Simulation summary

At the HSE06@PBE level, wadsleyite (Mg2SiO4) (Imma) shows a theoretical min. direct gap of 6.624 eV. When Mg2SiO4 (forsterite, Pnma) is measured, the band gap is 8.4 eV (single crystal).
At the SevenNet-l3i5 (machine-learned potential) level, CsCl-type CoFe (at 5 GPa) shows a cell volume per atom of 10.3 Å^3/atom. Experiment gives CoFe (Pm-3m) at ambient pressure a volume of 11.66 Å³/atom (diffraction).
At the r2SCAN level, GeSiO4 (P21/c) (+1.5% uniaxial strain along [001]) shows a mh* (harmonic average over directions) of 1.311 m₀, an E(ε) − E(0) of 1.982 meV per atom and a uniaxial stress σ (positive in tension) of 5.240 GPa.
According to HSE06@PBE, CsRbPdIBr5 (Imm2) has a theoretical band gap of 1.09 eV.
At the PBE level, InGaAsSb (R3m) shows a heat of formation of -0.21 eV atom⁻¹.
At the LAK level, SnSi9 (I-4m2) (remark: doubtful: it includes the strain energy of another functional's geometry) shows a heat of formation of 0.08 eV atom⁻¹.
At the LDA level, cadmoselite (CdSe) shows a K0 of 58 GPa. Experiment gives CdSe (P63mc) a bulk modulus of 53.4 GPa.
At the PBEsol level, Co4B3 (C2/c) (-0.5% uniaxial strain along [100]) shows a cell volume per atom of 8.0 Å^3/atom.
According to PBE, Ni3Hg2Ga (P4/mmm) has an electronic density of states near the Fermi level (within about 0.2 eV) of 0.553 states/eV per atom, a shear modulus (VRH average) of 33.28 GPa, a Young's modulus E in the Hill approximation of 91.78 GPa, an elastic tensor component C11 of 148.9 GPa, an elastic tensor component C12 of 123.0 GPa and an elastic tensor component C13 of 112.5 GPa.
At the PBEsol level, InSc2AlN4 (P-4m2) (+1.5% biaxial strain in the (001) plane) shows a lowest ω_opt(Γ) (< 0 if imaginary) of 108.3 cm⁻¹, an ε∞ (isotropic average) of 6.562 and a directionally averaged long-wavelength refractive index of 2.562.
According to PET-MAD-S 1.6 (machine-learned potential), rock-salt SrTe (Fm-3m) has a cell volume per atom of 37.4 Å^3/atom.
According to PBEsol, MgO (Fm-3m) (+2.4% biaxial strain in the (001) plane) has a lowest ω_opt(Γ) (< 0 if imaginary) of 313.8 cm⁻¹, an ε∞ (isotropic average) of 3.285, a directionally averaged long-wavelength refractive index of 1.813 and a birefringence Δn (ne − no) of -0.025. Experimentally, unstrained MgO (NaCl type, Fm-3m) has an electronic permittivity of 2.95 (infrared reflectivity oscillator fit). Experimentally, unstrained MgO (fcc, Fm-3m) has a refractive index of 1.736 (at 589 nm).